Computed values

Compound  Symmetry  System  Method  Result  experimental value
hexagonal SnLi₂  P6₃/mmc, No. 194  -  DFT-PBEsol  mean atomic volume 18 Å³ per atom  -
wurtzite zinc(II) oxide  P6₃mc, No. 186  (0001)-plane biaxial strain: -1%  DFT-PBE  hole effective mass mh* harmonically averaged over directions 0.402 mₑ; elastic strain energy 1.744 meV atom⁻¹; direction-averaged in-plane stress σip (positive for tension) -2.209 GPa  unstrained ZnO (P63mc): hole mass = 0.59 m_e (overall value)
niobium iron antimonide half-Heusler  -  -  DFT-PBEsol  mean atomic volume 17 Å³ per atom  -
tetragonal RhO₂ (rhodium(IV) oxide)  P4₂/mnm, No. 136  in the IrO₂ lattice  DFT-PBEsol  room-temperature resistivity 11 μΩ cm  RhO2 (P42/mnm): resistivity = 80 μΩ cm (film, 295 K)
chalcopyrite copper indium selenide  -  -  DFT-PBE  mean atomic volume 25 Å³ per atom  volume = 24.30 Å³/atom (293 K, diffraction)
tetragonal TaRu₂Ti  P4/mmm, No. 123  -  DFT-r2SCAN  c13 198.8 GPa; c33 354.5 GPa; c44 95.27 GPa; Voigt-Reuss-Hill Poisson ratio ν_VRH 0.338; longitudinal acoustic velocity (polycrystalline average) 5.598 km/s; S-wave velocity of the polycrystalline material 2.772 km/s  -
rhombohedral ZnCdSe₂  R3m, No. 160  in the CdZnS₂ lattice  DFT-PBEsol  nearest-neighbor distance averaged over all atoms 2.384 Å; avg. NN distance at the Se site (4 neighbors) 2.430 Å  -
trigonal MgHgS₂  P3m1, No. 156  -  PET-MAD-S 1.6 (machine-learned potential)  E_form -0.9 eV atom⁻¹  -
trigonal Al₂InN₃  P3̄m1, No. 164  -  DFT-PBE  calculated Eg 2.6 eV  -
tetragonal Al₃CuPtCo  P4mm, No. 99  -  PET-OMat-S (machine-learned potential)  mean atomic volume 13 Å³ per atom  -
tetragonal TiH₂ (titanium dihydride)  P4₂/mnm, No. 136  -  DFT-r2SCAN  calculated Eg 0.0 eV  TiH2 (phase not stated): band gap = 0 eV (a metal, no gap)
C15 yttrium dialuminide  -  -  DFT-PBEsol  mean atomic volume 20 Å³ per atom  -
tetragonal CuW  P4/nmm, No. 129  -  DFT-PBEsol  density ρ 14.81 g/cc; nearest-neighbor distance averaged over all atoms 2.569 Å; unit-cell edge length a 3.176 Å; length of lattice vector c 5.497 Å; avg. NN distance at the W site (14 neighbors) 2.822 Å  -
cubic Mo₂TiTa  Fm3̄m, No. 225  -  PET-MAD-S 1.6 (machine-learned potential)  bulk modulus B0 173 GPa  -
B2 RuTi  Pm3̄m, No. 221  -  DFT-PBE  density of states within about 0.4 eV of the Fermi energy 0.298 states/eV per atom  -
rock-salt yttrium monoarsenide  -  -  DFT-PBE  density of states within about 0.2 eV of the Fermi energy 0.113 states/eV per atom; direction-averaged Drude plasma frequency 2.469 eV; directionally averaged resistivity–mean free path product 58.14 10⁻¹⁶ Ω m²  -
half-Heusler PtTiGe  -  -  DFT-HSE06  calculated Eg 1.7 eV  -
α-potassium hydrogen fluoride  -  -  HSE06@PBE  calculated Eg 9.5 eV  -
alpha-aluminium hydride  -  under 4.5 GPa  HSE06@PBE  calculated Eg 3.9 eV  AlH3 (R-3c) at ambient pressure: optical gap = 3.72 eV (powder, UV-vis diffuse reflectance absorption edge)
rock-salt strontia  Fm3̄m, No. 225  under 12 GPa  GW (G₀W₀@PBE)  calculated Eg 4.9 eV  SrO (Fm-3m) at ambient pressure: band gap = 5.8 eV
hexagonal PbS (lead sulphide)  P6₃/mmc, No. 194  -  DFT (LDA)  mean atomic volume 30 Å³ per atom  PbS (Fm-3m): volume = 25.86 Å³/atom (120 K, diffraction)
trigonal VTiCN  P3m1, No. 156  -  DFT-r2SCAN  lowest zone-center optical phonon frequency (negative if imaginary) 256.5 cm⁻¹; basal-plane resistivity due to electron-phonon scattering at 300 K 37.69 μΩ cm; phonon-limited resistivity along the c axis at 300 K 19.52 μΩ cm; EPC constant λ 0.293; electron mean free path at 300 K 8.967 nm  -
cubic boron monoarsenide  -  under 16 GPa  PBEsol on HSE06 bands+SOC  directionally averaged electron mobility at 300 K 1471 cm²/(V s); directionally averaged hole mobility at 300 K 2020 cm²/(V s)  -
cubic In₂Cd  Fm3̄m, No. 225  -  PET-OMAD-S (machine-learned potential)  E_form 0.1 eV atom⁻¹  -
rhombohedral Sc₂ZrB₆  R3̄m, No. 166  -  DFT-PBEsol  bulk modulus B0 217 GPa  -
cubic MoTa  Pm3̄m, No. 221  -  SCAN  E_form -0.2 eV atom⁻¹  -
rock-salt calcium monotelluride  Fm3̄m, No. 225  -  DFT-PBEsol  bulk modulus B0 41 GPa  bulk modulus = 42 GPa (NaCl type, mean cation polyhedral modulus, equals crystal's by symmetry)
rock-salt ScP  Fm-3m  -  DFT-PBEsol  direction-averaged Drude plasma frequency 3.246 eV; directionally averaged resistivity–mean free path product 35.04 10⁻¹⁶ Ω m²; Voigt-Reuss-Hill Poisson ratio ν_VRH 0.239; longitudinal acoustic velocity (polycrystalline average) 7.426 km/s; S-wave velocity of the polycrystalline material 4.348 km/s; Debye temperature from elastic constants 546.8 K  -
zinc-blende CdSe  F-43m  -  DFT-PBE  calculated Eg 0.5 eV  band gap = 1.67 eV (zincblende)
HfZr2TiN4  P4/mmm  -  PET-OMat-S (machine-learned potential)  bulk modulus B0 245 GPa  -
akimotoite (magnesium metasilicate)  -  under 12 GPa  DFT-PBEsol  ΔV/V -5.186 %  -
tetragonal GaIn₂Sb₃  I4̄m2, No. 119  -  DFT-PBEsol  unit-cell edge length a 4.518 Å; length of lattice vector c 19.15 Å; density ρ 5.646 g/cc; nearest-neighbor distance averaged over all atoms 2.746 Å  -